Computed values

crystal; space group; case; functional; result; observed
Mo5Cr; C2/m; -1% uniaxial strain along [010]; MACE-MPA-0 (machine-learned potential); "total energy per atom referenced to zero strain 1.829 meV atom⁻¹; σ (uniaxial, tension positive) -3.872 GPa"; -
NiAs-type aluminum arsenide; -; +2% biaxial strain in the (0001) plane; HSE06 hybrid DFT; average volume per atom 18.5 A^3/atom; unstrained AlAs (F-43m): volume = 22.67 Å³/atom (diffraction)
rhombohedral silver bismuth selenide; R-3m; at 3 GPa; DFT (PBEsol); average volume per atom 22.8 A^3/atom; AgBiSe2 (R-3m) at ambient pressure: volume = 24.77 Å³/atom (diffraction)
BaCu2O2; I41/amd; +3% uniaxial strain along [001], other dimensions held; B3PW91; calculated lowest direct band-gap energy E_dir 3.296 eV; -
Ga3Al3P4N2; P3m1; -; PET-OMat-S+D3(BJ) (machine-learned potential); average volume per atom 16.8 A^3/atom; -
strontium peroxide; Pnma; -; DFT (PBEsol); "threshold energy for strong absorption (10 per micrometer) 5.478 eV; reflectivity at 589 nm 7.995 %; refractive index n (λ = 589 nm) 1.788; k (589 nm) 0.000; refractive index n (λ = 193 nm) 2.099; k (193 nm) 0.227"; -
NaAgZnSnS4; I-4; +1% biaxial strain in the (100) plane; PET-OMAD-S (machine-learned potential); average volume per atom 23.4 A^3/atom; -
SnGe5N8; F-43m; -; DD-PBE0; calculated band gap 3.10 eV; -